Computed values

## AcOH [R-3m, No. 166], neutral actinium vacancy defect, 24-atom cell
HSE06 results
calculated max. energy gap near EF: 3.667 eV
calculated highest occupied to lowest unoccupied eigenvalue gap: 0.084 eV
net magnetic moment of the simulation cell (spin only): 3 μ_B
maximum atom-resolved spin moment: 0.486 μ_B

## Sn2Si6C7Ge [Cm, No. 8], neutral germanium antisite on the tin site (site 1 of 2), 32-atom cell, from the pure elements
OFR2 results
remark: doubtful: it includes the strain energy of another functional's geometry
ΔEf: -0.98 eV

## Mn2RhSe4 [P1, No. 1], neutral manganese vacancy defect (6-fold site), 35-atom cell, from the pure elements
PET-OMat-S (machine-learned potential) results
ΔEf: 0.27 eV

## MgSc2Hf [P4/mmm]
rev-vdW-DF2 results
calculated E_gap: 0.00 eV

## LaRhSiN [P4/nmm, No. 129], (100) surface plane, 4.0 Å film
r2SCAN+SOC results
density of states within about 0.2 eV of the Fermi energy: 0.427 states/eV per atom

## rock-salt KBr [Fm-3m, No. 225]
r2SCAN results
a-axis length: 6.609 Å
expt.: a = 6.597 Å (rock salt)

## calciotantite (CaTa4O11)
r2SCAN+D3(BJ) results
calculated max. energy gap near EF: 4.101 eV
calculated highest occupied to lowest unoccupied eigenvalue gap: 4.101 eV
expt.: band gap = 4.4 eV (powder)

## MgPb3S4 [R-3m, No. 166], neutral magnesium antisite on the sulfur site (next to 3 Mg and 3 Pb), 32-atom cell
r2SCAN results
average outward movement of the atoms coordinating the defect site: 0.101 Å
maximum atomic displacement in the host lattice: 0.473 Å